First-principles data

Calculations on PdAu (R-3m) with PET-OMAD-S (machine-learned potential) yield an average volume per atom of 15.7 A^3/atom.
With PBE, we obtain for ordered Zr0.5Ti0.5Si2 (Amm2, orthorhombic) an average volume per atom of 15.6 A^3/atom.
Calculations on beta-cuprous mercuric iodide with r²SCAN yield an average volume per atom of 33.4 A^3/atom. In experiments on it, the volume is 32.45 Å³/atom (diffraction).
With LDA, we obtain for MoPt (Pmma, orthorhombic) an average volume per atom of 14.7 A^3/atom.
Calculations on BiSbTe3 (R3m) with PET-OMAD-S+D3(BJ) (machine-learned potential) yield an average volume per atom of 30.5 A^3/atom.
With PBEsol, we obtain for Zn3NiTiSiO8 (R3m) an average volume per atom of 10.0 A^3/atom.
Calculations on ThPd2Si2 (I4/mmm, tetragonal) with PBEsol yield an average volume per atom of 17.5 A^3/atom.
With PBEsol, we obtain for ordered Sn0.25Si0.25Ge0.5 (Cm, monoclinic) an average volume per atom of 26.1 A^3/atom.
Calculations on In2TaVO8 (Amm2, orthorhombic) with PET-MAD-S 1.6 (machine-learned potential) yield an average volume per atom of 14.2 A^3/atom.
Calculations on ZrNb2Mn8Al (P3m1) with PBE yield an average volume per atom of 13.1 A^3/atom.
Calculations on Ge2Sb4SeTe7 (Cm) with rev-vdW-DF2 yield an average volume per atom of 30.5 A^3/atom.
Calculations on Ge3Sb2Se3Te3 (Cm, monoclinic) with r²SCAN yield an average volume per atom of 29.1 A^3/atom.
With PET-OMAD-S (machine-learned potential), we obtain for hafnium monosilicide (HfSi) (P63/mmc, hexagonal) an average volume per atom of 19.4 A^3/atom. In the lab, HfSi (Pnma) shows a volume of 16.97 Å³/atom (diffraction).
Calculations on ordered ZnS0.5Se0.5 (Cm, monoclinic) with SevenNet-0 (machine-learned potential) yield an average volume per atom of 21.9 A^3/atom.
Calculations on TaNbO5 (P21/m, monoclinic) with PBEsol yield an average volume per atom of 13.8 A^3/atom.
With PET-OMat-S (machine-learned potential), we obtain for CoNiSi4 (P4/mmm, tetragonal) an average volume per atom of 12.9 A^3/atom.